DFT results

compound; symmetry; case; method; remark; top zone-centre optical mode [1/cm]; experiment
La2AsTe; R-3m; -; LDA; without LO-TO splitting; 182; -
LaFeAl4Ge2; R-3m; -; SevenNet-l3i5 (machine-learned potential); without LO-TO splitting; 307; -
InGa2NAs2; Imm2; -; PET-MAD-S 1.6 (machine-learned potential); without LO-TO splitting; 449; -
Cd5Se4Te; R3m; -; r²SCAN; without LO-TO splitting; 196; -
γ-TiAl; P4/mmm; -; LDA; without LO-TO splitting; 317; -
tetradymite-type Bi2Te2Se; R-3m; uniaxial strain ε = -3% along [1-100]; PET-OMat-S+D3(BJ) (machine-learned potential); without LO-TO splitting; 153; Bi2Te2Se (R-3m): highest zone-centre phonon 155 cm⁻¹ (at 10 K, by Raman scattering, on a single crystal)
KAgF2; P63/mmc; ε_biax = -1.5% in the (11-20) plane; PBEsol; without LO-TO splitting; 344; -
Hf3ZrO8; P2/m; -; PET-OMat-S (machine-learned potential); without LO-TO splitting; 768; -
L12 VRh3; -; uniaxial strain ε = -1.5% along [111]; HSE12; without LO-TO splitting; 266; -
SrAuIn2Ge; I4mm; -0.5% uniaxial strain along [110]; HSE06; without LO-TO splitting; 210; -
AgCuGa2O4; P-6m2; -; LDA+U; without LO-TO splitting; 752; -
alumina (Al2O3); Pnma; -; PBEsol; without LO-TO splitting; 920; Al2O3 (corundum, R-3c): highest zone-centre phonon 751 cm⁻¹ (ceramic, Raman backscattering)
Lu3CuO6; P-1; uniaxial strain ε = +2% along [100]; HSE06; without LO-TO splitting; 654; -
ZrTa7; P4/mmm; -; EAM (force field); without LO-TO splitting; 193; -
full-Heusler CrCo2Al; -; (001) plane strained biaxially by +2%, remaining dimensions unchanged; r²SCAN; without LO-TO splitting; 344; -
AuIn3As2Te2; P-4m2; at 8 GPa; PBEsol+D4; without LO-TO splitting; 253; -
Zn4S2SeTe; Pm; +1.6% uniaxial strain along [100], other dimensions held; PBEsol; without LO-TO splitting; 304; -
BSi2As; I-42d; ε_biax = +1% in the (100) plane; SOGGA; without LO-TO splitting; 742; -
titanium tin carbide (Ti2SnC); R3m; -; PET-OMat-S (machine-learned potential); without LO-TO splitting; 605; -
Cu4Ni2Sn3Sb3; R32; +3% biaxial strain in the (11-20) plane; PET-OMat-S (machine-learned potential); without LO-TO splitting; 202; -
Li4AgI5; R3m; -; vdW-DF-C09; without LO-TO splitting; 344; -
Pd2Tl3; P-3m1; (10-10) plane strained biaxially by -2.4%, remaining dimensions unchanged; PBEsol; without LO-TO splitting; 179; -
SnCSi; Imm2; ε_biax = -1.2% in the (001) plane; r²SCAN; without LO-TO splitting; 625; -
R-niobium pentoxide; -; +3.6% shear, axes [010] and [001]; r²SCAN; without LO-TO splitting; 826; unstrained Nb2O5 (N, C2/m): highest zone-centre phonon 995 cm⁻¹ (298 K)